1. Ag1 Ba2 F2 Li1 Te2 (space group P-4m2, no. 115): HSE06 atomic volume 25.0 Å³/atom
2. ferroelectric LiTaO3 (space group R3c): r²SCAN atomic volume 10.5 Å³/atom [expt.: volume = 10.57 Å³/atom (293 K, diffraction)]
3. SrCaMgAl7 (space group P-4m2), at 2 GPa: r²SCAN atomic volume 21.4 Å³/atom
4. L10 FeNi2Ga (space group I4/mmm): r²SCAN (remark: doubtful: it relaxed to a cell whose proportions differ from the given one's by over 8%) atomic volume 11.6 Å³/atom
5. Ti2MnIn (space group P4/mmm), at 2 GPa: r²SCAN atomic volume 15.7 Å³/atom
6. Ag1 Al1 Ru3 Ta3 (space group Pmm2, no. 25): HSE06 atomic volume 15.6 Å³/atom
7. Al3 Co3 Nb2 (space group P4mm, no. 99): r²SCAN atomic volume 13.6 Å³/atom
8. UPt2P2 (space group P4/nmm): r²SCAN atomic volume 17.4 Å³/atom